First-principles data

crystal, space group, system, observed, method, remark, calculated bandgap [eV]
Pt₂SnSe₆, "P3̄m1, #164", +1% biaxial strain in the (0001) plane, -, LDA, -, 0.00
TiO2-II, Pbcn, -1.5% uniaxial strain along [001], "TiO2 (Pbcn): band gap = 3.18 eV (powder, nanostructure, valence-loss EELS and UV-VIS diffuse reflectance)", r²SCAN0, -, 5.37
CdHg4S5, P3m1, -, -, MS2, doubtful: so small a gap may close between the k-points, 0.02
In2SbI, P63mc, +2% biaxial strain in the (0001) plane, -, HSE06, -, 0.97
Ga₃InSe₂S₂, "P3m1, #156", at 2 GPa, -, revTPSS, -, 1.14
aragonite-type BaCO₃, -, -, -, HSE06@PBE, -, 6.42
rock-salt BaTe, Fm-3m, -, -, B3PW91, -, 2.44
NbZrPb₂O₆, "P4/mmm, #123", +1.2% uniaxial strain along [100], -, PBEsol, -, 0.00
Ge2SSe3, C2, -1.6% uniaxial strain along [001], -, HSE06@PBE, -, 2.56
ZrSi₂O₆, "C222, #21", at 1.5 GPa, -, PBE0@PBE, -, 7.58
Hf3S5Se, P3m1, -, "Hf3S5Se (alloy, P-3m1): band gap = 1.73 eV (300 K, optical absorption edge)", HSE06@PBE, -, 1.26
Zn₃HgS₃Se, "P3m1, #156", "+3% uniaxial strain along [1-100], other dimensions held", -, optB88-vdW, -, 0.89